First-principles data

compound	space group	functional	V/N [A^3/atom]	observed
trizinc diphosphide (Zn$_{3}$P$_{2}$)	Pn$\bar{3}$m	GGA-PBEsol	17.7	Zn3P2 (P42/nmc): volume 18.59 Å³/atom (diffraction)
ordered ZrS$_{1.5}$Se$_{0.5}$	P3m1	rev-vdW-DF2	23.4	-